| Formula | Space group | System | Method | Remark | Result | experimental value |
|---|---|---|---|---|---|---|
| Cd3In | Immm | - | DFT (PBEsol) | - | volume 22.3 Å3/atom | - |
| Al4Se3S | P3m1, No. 156 | tin at the aluminum position (Sn(Al)) (site 2 of 4), 1 in 16 | r2SCAN+D3(BJ)-ATM | doubtful | M_tot per cell 0.111 μ_B; largest on-site spin moment 0.005 μ_B | - |
| HfZr2TiN4 | P2/m | C substituting for N (next to 2 Hf, 1 Ti and 3 Zr), 1 in 16 | optB88-vdW | - | density of states within about 0.4 eV of the Fermi energy 0.349 states/eV per atom | - |
| OsCa2H6 | Fm-3m, No. 225 | (1 1 1) surface, 12.4 Å film | PBE0@PBE | - | theoretical Eg^dir 4.646 eV | - |
| Ti2Ni2AlSb | R3m | Y substituting for Ti (site 1 of 2), 1 in 8 | DFT-LDA | - | theoretical widest band gap in the vicinity of the Fermi level 0.440 eV; theoretical E_LUMO − E_HOMO 0.000 eV | - |
| NaNO2 | Imm2, No. 44 | (1 1 0) surface, 14.8 Å film | PBE+D3(BJ) | doubtful: it includes the strain energy of another functional's geometry | surface energy per unit area 0.22 J m-2 | - |
| CoCu2 | I4/mmm | (001) surface, 16.5 Å film | DFT (PBE) | - | magnetization M 0.55 μB per atom | - |
| TiHfO4 | Pmc21, No. 26 | - | DFT (PBEsol) | - | E_form -3.27 eV per atom | TiHfO4 (orthorhombic alpha-PbO2 type, disordered, Pbcn): formation enthalpy = -2034 kJ/mol (powder, 298 K, oxide-melt solution calorimetry with tabulated oxide enthalpies) |
| SnBiSbTe4 | C2/m | sheet, 1 layer | rev-vdW-DF2 | - | mean nearest-neighbour (NN) spacing 3.073 Å; thickness d from the bottommost to the topmost atom 11.28 Å; a 4.374 Å; cell length b 7.587 Å | - |
| NbLi3S4 | P-43m, No. 215 | copper at the lithium position (Cu(Li)), 1 in 12 | DFT-LDA | - | ΔE_sub 1.37 eV | - |
| C15 Co2Ti | Fd-3m, No. 227 | neutral cobalt vacancy (V(Co)), 24-atom cell, Ti-rich | PET-OMat-S (machine-learned potential) | - | E_form 1.31 eV | - |
| Al3InCu2 | Fmm2, No. 42 | - | PBE+rVV10L | - | density of states within about 0.2 eV of the Fermi energy 0.350 states/eV per atom | - |